{"compound": "Cu3AgP8", "space_group": "P21/c", "method": "PBEsol", "magnetization M [μB per atom]": 0.00}
{"compound": "Cs2Te2S", "space_group": "Cc", "method": "a fit to the RPA's screening (on r2SCAN's bands)", "range-separation parameter [Å⁻¹]": 1.10}
{"compound": "Mg2AlTi9N12", "space_group": "P2/m", "method": "r²SCAN", "modulus of rigidity (G) [GPa]": 201, "Young's modulus of elasticity [GPa]": 483}
{"compound": "ordered In0.25Ga0.75As", "space_group": "Pmn21", "method": "HSE06", "calculated energy gap [eV]": 1.02, "measured": "In0.25Ga0.75As (alloy, F-43m): band gap = 1.18 eV (film, strained on GaAs, optical measurement)"}
{"compound": "Mo3Tc4Ge", "space_group": "Im-3m", "method": "PBEsol", "modulus of rigidity (G) [GPa]": 95, "Young's modulus of elasticity [GPa]": 256}
{"compound": "Fe4CoPd", "space_group": "P3m1", "method": "G₀W₀@PBEsol", "electron lifetime at 2 eV (G0W0 on PBEsol) [fs]": 2.5, "inelastic mean free path λ for electrons at 2 eV from one-shot GW with a PBEsol starting point [nm]": 0.9, "inelastic mean free path λ for electrons at 5 eV from one-shot GW with a PBEsol starting point [nm]": 1.1, "hole lifetime at 2 eV (G0W0 on PBEsol) [fs]": 3.9, "inelastic mean free path λh for holes at 2 eV from one-shot GW with a PBEsol starting point [nm]": 0.5, "majority-to-minority electron IMFP ratio λ↑/λ↓ at 2 eV from G₀W₀ with a PBEsol starting point": 31.5}
{"compound": "ScSbSe3", "space_group": "Pnma", "system": "carriers: electrons", "method": "HSE06", "HSE06 conduction-band effective mass in the light-mass direction [m0]": 0.21, "HSE06 conduction-band effective mass in the heavy-mass direction [m0]": 2.25, "assured electron density-of-states effective mass (HSE06) [m0]": 0.73, "HSE06 conduction-band complexity factor": 2, "assured electron complexity factor (HSE06)": 2, "smallest HSE06 direct gap between the first and second conduction bands near the band edge [eV]": 0.18}
{"compound": "NaGeNbO5", "space_group": "P21/c", "system": "(110) surface", "method": "r2SCAN+rVV10", "remark": "perhaps lowered by a distortion", "surface energy σ [J m-2]": 1.12}
{"compound": "HfNiGa", "space_group": "P-62m", "system": "element: Ni", "method": "r2SCAN, harmonic", "r2SCAN-calculated lowest optical vibrational frequency at Γ (minus sign for imaginary modes) [1/cm]": 100, "highest Γ-point phonon frequency without LO-TO splitting (r2SCAN) [1/cm]": 245, "lowest r2SCAN phonon frequency at zone-boundary points q = G/2 (negative if imaginary) [1/cm]": -52, "frequency of the leading phonon instability in r²SCAN (negative, 0 if no mode is unstable) [1/cm]": -52, "phonon cutoff frequency from r2SCAN [1/cm]": 275}
{"compound": "(SF3)(BF4)", "space_group": "P63mc", "method": "r2SCAN+rVV10", "mean atomic volume [Å^3/atom]": 15.4, "measured": "(SF3)(BF4) (Pnma): volume = 13.77 Å³/atom (diffraction)"}
{"compound": "CuAu2TaTeSe3", "space_group": "Cm", "system": "temperature: 300", "method": "Boltzmann equation in PET-MAD, on a structure that the potential relaxed and DFT didn't", "Tr(κL)/3 at room temperature (BTE, ML interatomic potential) [W m-1 K-1]": 0.99, "mean phonon thermal conductivity κph at room temperature for isotopically pure material (Boltzmann transport, machine-learned force field) [W m-1 K-1]": 1.00, "phonon ⟨Γ/ω⟩ at room temperature (MLIP, BTE) [%]": 5.07, "MLIP-BTE fraction of phonon thermal conductivity arising from intermode tunneling at room temperature [%]": 7.28, "fraction of the scattering of heat-carrying phonons arising from four-phonon (4ph) processes at room temperature in a Boltzmann transport calculation with a machine learning interatomic potential (MLIP) [%]": 28.9, "mean free path above which phonons carry half of the heat at room temperature (Boltzmann transport, machine-learned potential) [nm]": 62.3}
{"compound": "wurtsalt ZnZrN2", "system": "temperature: 300, grain: 20", "method": "Boltzmann equation in r2SCAN", "isotropic average of the lattice thermal conductivity tensor at room temperature (Boltzmann transport, r2SCAN meta-GGA) [W m-1 K-1]": 7.83, "smallest eigenvalue of the κL tensor at room temperature (r2SCAN-BTE) [W m-1 K-1]": 7.02, "highest-to-lowest directional ratio of lattice thermal conductivity κl at room temperature obtained by solving the BTE with r2SCAN force constants": 1.17, "mean fractional phonon linewidth at room temperature from r²SCAN Boltzmann transport calculations [%]": 3.41, "coherence fraction κC/(κP + κC) at room temperature from r2SCAN BTE calculations [%]": 3.05, "r2SCAN orientationally averaged lattice thermal conductivity κ_lat for 20 nm grains at room temperature [W m-1 K-1]": 3.9}
{"compound": "ordered Cu2Cd0.5Zn0.5O4", "space_group": "I-4m2", "method": "r²SCAN", "ΔEf [eV atom⁻¹]": -0.84}
{"compound": "Nb2VO4", "space_group": "Pnnm", "method": "HSE06, on the structure from r2SCAN+U, of the electrons alone, at long wavelengths", "refractive index n (HSE06)": 3.068, "HSE06-calculated refractive-index anisotropy Δn": 1.167}
{"compound": "CaF2", "space_group": "Pnma", "method": "HSE06", "calculated Eg^dir [eV]": 10.02, "measured": "CaF2 (Fm-3m): smallest direct gap = 12.1 eV (far-UV reflectance)"}
{"compound": "DyInO3", "space_group": "R-3", "method": "HSE06", "remark": "4f levels left out", "calculated Eg^dir [eV]": 4.82, "calculated band gap with SOC [eV]": 4.50}
{"compound": "LiY3MgAs4", "space_group": "P2/m", "method": "Boltzmann equation in r2SCAN+rVV10", "coherence fraction κC/(κP + κC) at room temperature from r2SCAN BTE calculations [%]": 2.59, "mean fractional phonon linewidth at room temperature from r²SCAN Boltzmann transport calculations [%]": 0.64}
{"compound": "MgAl3As3Te(010) surface", "space_group": "Pmn21", "method": "r²SCAN", "valence band maximum below the vacuum level [eV]": 5.45}
{"compound": "Li2Pd2Be7B", "space_group": "R3m", "method": "r²SCAN", "calculated energy gap [eV]": 0.00}
{"compound": "BaCr2P2", "space_group": "I4/mmm", "system": "double counting: fixed, bands: r2scan, kelvin: 600", "method": "r2SCAN+DMFT at 600 K with a fixed double counting", "change in resistivity ρ on lowering the assumed scattering rate from Γ to Γ/10 [%]": 4, "DMFT power factor in the paramagnetic state at 600 K [μW/(cm K²)]": 0.0, "κel (DMFT, PM phase, T = 600 K) [W m-1 K-1]": 4.6}
{"compound": "ZnIn4Se5", "space_group": "P-3m1", "method": "r²SCAN", "theoretical density [g/cc]": 5.18, "energy above the lowest-energy combination of other phases [meV per atom]": 26, "cohesive energy [eV atom⁻¹]": 3.06}
{"compound": "Li2Ti3Sb3", "space_group": "P63/mcm", "method": "r²SCAN", "calculated energy gap [eV]": 0.00}
{"compound": "A-type Sc2O3", "method": "r²SCAN", "low-frequency dielectric constant": 25.3, "measured": "Sc2O3 (phase not stated): static permittivity = 14 (single crystal, 298 K, 50 Hz to 50 kHz)"}
{"compound": "Pt3Te26", "space_group": "C2/m", "method": "r2SCAN+rVV10", "ΔEf [eV atom⁻¹]": -0.03}
{"compound": "HgZn3", "space_group": "Pm-3m", "method": "r²SCAN", "theoretical density [g/cc]": 9.96, "energy above the lowest-energy combination of other phases [meV per atom]": 136, "cohesive energy [eV atom⁻¹]": 1.07, "density of states at the Fermi level [per eV per atom]": 0.29}
{"compound": "ScHfN2", "space_group": "R-3m", "method": "Eliashberg theory (on r2SCAN's linear response, with PBEsol's spin-orbit correction)", "product λ⟨ω²⟩ of EPC constant and mean square phonon frequency in r2SCAN, with any SOC correction [meV²]": 979, "ω_log (r2SCAN, with any SOC correction) [meV]": 37.6}
{"compound": "HfZrAl5Si", "space_group": "Pmma", "method": "r²SCAN", "theoretical density [g/cc]": 5.30, "energy above the lowest-energy combination of other phases [meV per atom]": 74, "cohesive energy [eV atom⁻¹]": 4.74, "density of states at the Fermi level [per eV per atom]": 0.23}
{"compound": "(B3P4H16)(BF4)", "space_group": "Cm", "method": "r2SCAN+rVV10", "bulk modulus K [GPa]": 12}
{"compound": "Cs6TlGaSb4", "space_group": "P-1", "method": "r²SCAN", "calculated Eg^dir [eV]": 1.02}
{"compound": "kyanite (Al2SiO5)", "system": "(010) face", "method": "r²SCAN", "surface energy σ [J m-2]": 1.27}
{"compound": "Zr13Tc2", "space_group": "I4/m", "method": "r²SCAN", "magnetization M [μB per atom]": 0.00}
{"compound": "BeCdSn2As4", "space_group": "I-42m", "method": "Boltzmann equation in r2SCAN+rVV10", "coherence fraction κC/(κP + κC) at room temperature from r2SCAN BTE calculations [%]": 0.50, "highest-to-lowest directional ratio of lattice thermal conductivity κl at room temperature obtained by solving the BTE with r2SCAN force constants": 1.29, "smallest eigenvalue of the κL tensor at room temperature (r2SCAN-BTE) [W m-1 K-1]": 11.55, "mean fractional phonon linewidth at room temperature from r²SCAN Boltzmann transport calculations [%]": 0.54, "r²SCAN+rVV10 κl,avg at room temperature [W m-1 K-1]": 13.8}